Compound; Space group; Method; Remark; Result; experiment
RbAuF6; R-3; BEEF-vdW; -; bulk modulus K 18 GPa; -
orthorhombic WVCSi; Pmm2; PBEsol+DMFT; -; "long-time d-shell moment in the paramagnet (maximum over sites) 0.215 Bohr magnetons; instantaneous d-shell moment (maximum over sites) 1.817 Bohr magnetons; quasiparticle mass renormalisation 1.156"; -
cubic vanadium sulfide VS2; Pa-3; MACE-MPA-0 (machine-learned potential); without LO-TO splitting; highest phonon wavenumber at q = 0 (without LO–TO splitting) 273 cm^-1; VS2 (P-3m1): highest zone-centre phonon 390 cm⁻¹ (powder, 5 K, far-infrared absorption in a CsI pellet)
triclinic Co2Ir2Sb4TeSe3; P1; r2SCAN; -; average volume per atom 19.7 Å³ per atom; -